A 2D sheet of HfZrNbS$_{6}$ (P312) (4 layers) was studied in vdW-DF3-opt2, where its calculated band gap E$_{g}$ equals 0.00 eV.
Within r2SCAN+SOC, Zr$_{2}$N(001) surface (I4$_{1}$/amd) (4.8 Å film) is found to have a calculated band gap E$_{g}$ of 0.00 eV.
Within HSE06 hybrid DFT, MgAg$_{4}$Al$_{2}$ (R$\bar{3}$m) is found to have a calculated band gap E$_{g}$ of 0.00 eV.
Ba$_{4}$PdCuZn$_{2}$ (P$\bar{6}$m2) was studied in HSE06 hybrid DFT, where its calculated band gap E$_{g}$ equals 0.00 eV.
Within HISS+SOC, Hf$_{2}$PtGa$_{2}$ (C2/m) is found to have a calculated band gap E$_{g}$ of 0.00 eV.
Within HISS, a (110)-cut slab of WRu$_{3}$Al$_{2}$ (about 8 Å thick ({110} on the underlying cubic axes), with Ni for the outermost Al) is found to have a calculated band gap E$_{g}$ of 0.00 eV.
Within HSE06 hybrid DFT, a (110) film of ThAu2In (about 12 Å thick, with Pd for the outermost Au) is found to have a calculated band gap E$_{g}$ of 0.00 eV.
Measurements on BaS2 (C2/c) find a band gap of 2.72 eV (nanostructure, diffuse reflectance). Within HSE06@PBE, the (010) facet of BaS$_{2}$ (barium disulfide) (C2/c) (7.0 Å film) is found to have a calculated band gap E$_{g}$ of 2.23 eV.
Zn$_{2}$Hg$_{2}$STe$_{3}$ (Cm) was studied in DFT (PBEsol), where its calculated band gap E$_{g}$ equals 0.00 eV.
Within HSE06 hybrid DFT, SnHgS$_{2}$(100) surface (P$\bar{1}$) (3.7 Å film) is found to have a calculated band gap E$_{g}$ of 0.00 eV.
Within r2SCAN meta-GGA, YMnC$_{2}$ (P6$_{3}$/mmc) is found to have a calculated band gap E$_{g}$ of 0.00 eV.
Within DFT (PBEsol), trirutile nickel tantalate(001) surface (13.5 Å film) is found to have a calculated band gap E$_{g}$ of 0.26 eV.